Calculated properties

Cs2GeCl6 (space group Fm-3m); DFT (PBEsol); V/N: 29 Å3/atom [measured: volume = 29.56 Å³/atom (diffraction)]
CdSnSb2 (space group P3m1); PET-OMat-S (machine-learned potential); V/N: 36 Å3/atom
Si-I; DFT (PBEsol); V/N: 20 Å3/atom [measured: volume = 20.02 Å³/atom (diffraction)]
ordered Sn0.25Si0.75C (space group P3m1); MACE-MPA-0 (machine-learned potential); V/N: 12 Å3/atom
ordered ZnS0.75Se0.25 (space group P3m1); PET-OMat-S (machine-learned potential); V/N: 21 Å3/atom
NbTiGeSi3 (space group C2); DFT (PBEsol); V/N: 15 Å3/atom
EuCo2Si2 (space group I4/mmm); PET-OMat-S (machine-learned potential); V/N: 16 Å3/atom
PdTiSi2 (space group Pmc21); MACE-MPA-0 (machine-learned potential); V/N: 15 Å3/atom
AgGaTe2 (space group I-42d); DFT (PBEsol); V/N: 30 Å3/atom [measured: volume = 29.51 Å³/atom (diffraction)]
ilmenite NbLiO3; DFT (PBE); V/N: 11 Å3/atom [measured: volume = 11.26 Å³/atom (diffraction)]
Ti2LaKO6 (space group Fm-3m); WC; V/N: 12 Å3/atom
Ca2PbO4 (space group Pbam); r²SCAN+rVV10; V/N: 14 Å3/atom [measured: volume = 13.73 Å³/atom (diffraction)]
MoNbAs4 (space group P1); r2SCAN meta-GGA; V/N: 18 Å3/atom
ordered Al0.5In0.5GaO3 (space group R3); r2SCAN meta-GGA; V/N: 10 Å3/atom
FeB4 (space group Pnnm); PET-OMat-S (machine-learned potential); V/N: 7 Å3/atom [measured: volume = 7.28 Å³/atom (diffraction)]
3R-MoS2 (space group R3m); PBE+D3(BJ); V/N: 17 Å3/atom [measured: volume = 17.73 Å³/atom (diffraction)]